cubic NiSi2 (No. 225), -1.5% [001] uniaxial strain / PBEsol / phonon contribution to the basal-plane electrical resistivity at 300 K 10.87 uOhm cm / 300 K lattice-scattering resistivity along c 11.56 uOhm cm / electron-phonon interaction constant lambda 0.270 / mean free path of electrons at 300 K 13.38 nm [experiment: unstrained NiSi2 (Fm-3m): resistivity = 50 μΩ cm (approximate value, silicide formed at 750 C)]
InGaN2 (P-4m2) / PBEsol / a-axis length 3.339 Å / c 4.786 Å / ρ 6.616 g cm⁻³ / average nearest-neighbor distance 2.015 Å / shortest center-to-vertex distance in the Ga coordination polyhedron 1.974 Å / longest Ga bond length in the first coordination shell 1.974 Å
trigonal BaSi2 (No. 164), cell parameters taken from CaSi2 / PBEsol / room-temperature resistivity 21.1 uOhm cm
Li (Im-3m), -3% biaxial strain in the (001) plane / optB88-vdW / V/N 20.0 Å3/atom [experiment: unstrained Li (Im-3m): volume = 21.05 Å³/atom (20 K, diffraction)]
α-Al, external pressure of 3 GPa / PBEsol / electron-phonon interaction constant lambda 0.367 / mean free path of electrons at 300 K 25.99 nm [experiment: Al (Fm-3m) at ambient pressure: electron–phonon coupling constant = 0.38 (by McMillan's formula)]
trigonal HfRuN (No. 156) / MACE-MPA-0 (machine-learned potential) / GH 47.70 GPa / isotropic Young's modulus in the Voigt–Reuss–Hill (VRH) scheme 128.8 GPa / c11 192.0 GPa / c12 96.18 GPa / c13 112.0 GPa / c33 293.1 GPa
RuMo (R-3m), on the lattice of RuRh / r2SCAN / ρλ figure of merit for basal-plane transport 3.965 10⁻¹⁶ Ω m² / c-axis resistivity–mean free path product 5.703 10⁻¹⁶ Ω m²
monoclinic Ba2Mg4BiAs3 (No. 8) / PBEsol / enthalpy of formation -0.86 eV atom⁻¹